crystal	space group	system	theory	remark	result	measured
Li3BO3	P21/c	-	r2SCAN+D3	-	E_form -2.46 eV atom⁻¹	-
Ba2InSbSe5	Cmc21	-	optB88-vdW	-	E_form -1.26 eV atom⁻¹	-
YbAgGe	P-62m	-	PBE+D3	-	V/N 20.1 A^3/atom	volume 19.81 Å³/atom (diffraction)
half-Heusler MnIrSn	-	-	DFT-r2SCAN	-	site-resolved spin magnetic moment of Mn 3.92 μ_B	-
Ru3Sn7	Im-3m	-	optB86b-vdW	-	unit-cell edge length a 9.409 Å	a = 9.35 Å (D8f)
Ti2InC MAX phase	-	-	rev-vdW-DF2	without LO-TO splitting	highest optical phonon frequency at Γ 635 cm-1	-
TbScO3	Pnma	-	optB86b-vdW	-	V/N 12.3 A^3/atom	volume 12.39 Å³/atom (diffraction)
LiBa4Ga5Se12	P-421c	after r2SCAN+rVV10 structural relaxation	an optimally tuned hybrid with spin-orbit coupling	-	calculated VBM–CBM gap 3.51 eV	-